{"formula": "trigonal Mg2CdZnS4", "sg": "P3m1", "case": "+2.4% biaxial strain in the (0001) plane, other dimensions held", "xc": "GW (G0W0 from r2SCAN)", "calculated smallest direct gap [eV]": 3.245}
{"formula": "orthorhombic FeC4O4", "sg": "Ibam", "case": "-1% uniaxial strain along [100]", "xc": "r2SCAN+rVV10", "hole mass (harmonic mean over directions) [m_e]": 2.744, "energy relative to the unstrained cell [meV/atom]": 0.268, "uniaxial stress, positive in tension [GPa]": -0.283}
{"formula": "orthorhombic In2AlSb3", "sg": "Cmmm", "xc": "HSE06 hybrid DFT", "remark": "doubtful: the cells may differ in a second way, such as a distortion that only some of them made, so their differences needn't come from the stated change", "density of states within about 0.4 eV of the Fermi level [states/eV per atom]": 0.446}
{"formula": "orthorhombic HfTi4N5", "sg": "Immm", "case": "+0.5% uniaxial strain along [010]", "xc": "r2SCAN meta-GGA", "lattice constant a [Å]": 3.043, "lattice constant b [Å]": 4.330, "lattice constant c [Å]": 15.21, "density [g/cm³]": 7.293, "mean distance to the nearest neighbour [Å]": 2.129, "shortest distance from Ti to its first shell of neighbours [Å]": 2.109}
{"formula": "TaPt5", "sg": "P4/mmm", "xc": "r2SCAN meta-GGA", "energy of formation [eV/atom]": -0.31}
{"formula": "rhombohedral RuCoSi4", "sg": "R-3m", "xc": "r2SCAN meta-GGA", "lattice constant a [Å]": 3.776, "lattice constant c [Å]": 39.80, "density [g/cm³]": 5.521, "mean distance to the nearest neighbour [Å]": 2.331}
{"formula": "trigonal Ba3Au2Zn2P4", "sg": "P-3m1", "case": "at 2 GPa", "xc": "HSE06 hybrid DFT", "density of states within about 0.4 eV of the Fermi level [states/eV per atom]": 0.094}
{"formula": "monoclinic Sc5GeSeS4", "sg": "C2/m", "case": "+3.6% biaxial strain in the (010) plane, other dimensions held", "xc": "HSE06 hybrid DFT", "density of states within about 0.4 eV of the Fermi level [states/eV per atom]": 0.204, "energy relative to the unstrained cell [meV/atom]": 29.07, "mean in-plane stress, positive in tension [GPa]": 5.839}
{"formula": "tetragonal UPd2Si2", "sg": "I4/mmm", "xc": "PBEsol+SOC", "density of states within about 0.4 eV of the Fermi level [states/eV per atom]": 1.372, "largest spin moment on one atom [μB]": 1.606, "largest orbital moment on one atom, in size [μB]": 2.333, "expt.": "ordered moment 1.9 μB (ThCr2Si2 type, for U, 8 K, elastic neutron scattering)"}
{"formula": "triclinic C9H8ClNO3", "sg": "P-1", "case": "at 3 GPa", "xc": "HSE06+D3", "lattice constant a [Å]": 6.301, "lattice constant b [Å]": 7.058, "lattice constant c [Å]": 10.41, "density [g/cm³]": 1.768, "mean distance to the nearest neighbour [Å]": 1.162, "shortest distance from N to its first shell of neighbours [Å]": 1.269, "expt.": "C9H8ClNO3 (P-1): a = 6.796, b = 7.386, c = 10.817 Å (single crystal, 120 K, single-crystal X-ray diffraction, on the paper's own axes)"}
{"formula": "AgHg2GaS4", "sg": "I-42m", "xc": "PET-MAD-S 1.6 (machine-learned potential)", "energy of formation [eV/atom]": -0.44}
{"formula": "triclinic C6H12Te2", "sg": "P-1", "xc": "r2SCAN+D3(BJ)", "hole mass (harmonic mean over directions) [m_e]": 2.439}
{"formula": "monoclinic Ga2PAs", "sg": "Cm", "xc": "evGW0@r2SCAN", "calculated smallest direct gap [eV]": 2.203, "expt.": "GaP0.5As0.5 (alloy, F-43m): smallest direct gap 2.04 eV (polycrystal, 1e+17 carriers per cm³, 300 K, electroreflectance)"}
{"formula": "cubic TaPtCoZn", "sg": "F-43m", "xc": "MN12-SX", "remark": "not the ground state", "density of states within about 0.2 eV of the Fermi level [states/eV per atom]": 0.056, "spin polarisation near the Fermi level [%]": 97.56, "largest spin moment on one atom [μB]": 1.900}
{"formula": "hexagonal InN", "sg": "P-6m2", "xc": "OFR2", "volume [Å³/atom]": 13.1, "expt.": "InN (P63mc): volume 15.39 Å³/atom (diffraction)"}
{"formula": "orthorhombic Pd4SiGe3", "sg": "Pmm2", "xc": "DFT (PBEsol)", "energy of formation [eV/atom]": 0.37}
{"formula": "Si3C4", "sg": "C2/m", "case": "+1.5% shear strain between [100] and [010]", "xc": "r2SCAN meta-GGA", "calculated smallest direct gap [eV]": 1.762}
{"formula": "orthorhombic S", "sg": "C2221", "xc": "r2SCAN+D3(BJ)", "remark": "doubtful: it relaxed to a cell whose proportions differ from the given one's by over 8%", "mean electron mass [m_e]": 0.64}
{"formula": "Co4CuAl5", "sg": "R-3m", "case": "+3% biaxial strain in the (0001) plane", "xc": "DFT (PBEsol)", "calculated band gap [eV]": 0.00}
{"formula": "monoclinic BiNbO4", "sg": "C2/c", "case": "-1.5% biaxial strain in the (010) plane", "xc": "HSE06 hybrid DFT", "volume [Å³/atom]": 12.9, "expt.": "unstrained BiNbO4 (P-1): volume 13.55 Å³/atom (diffraction)"}
{"formula": "cubic LuMn6Se8", "sg": "Fm-3m", "xc": "PBEsol+DMFT", "remark": "not the ground state", "largest lasting moment of a d shell in the paramagnet [μB]": 4.254, "largest instantaneous moment of a d shell [μB]": 4.319}
{"formula": "VGaGe", "sg": "P3112", "xc": "PET-OMat-S (machine-learned potential)", "energy of formation [eV/atom]": -0.15}
{"formula": "triclinic C4H12F4O2S2Pb2", "sg": "P-1", "case": "at 4.5 GPa", "xc": "r2SCAN+rVV10", "volume [Å³/atom]": 9.5}
{"formula": "monoclinic Hg2InAlCl4", "sg": "Cm", "xc": "HSE06 hybrid DFT", "calculated band gap [eV]": 1.23}